C6H15BrN2O4 (P21): calculated and measured properties

Volume. Calculations give 9.31 Å³/atom with r2SCAN+rVV10. Measurements give 9.84 Å³/atom (299 K, diffraction).